First-principles data

At the r2SCAN+D4 level, NbSe2Br2 (C2/m) shows a mean atomic volume of 26.2 Å3/atom. Measurements on it find a volume of 25.58 Å³/atom (293 K, diffraction). According to r2SCAN+rVV10, Sr3Mg5BeN6 (Cmc21) has a formation energy of -0.90 eV atom⁻¹.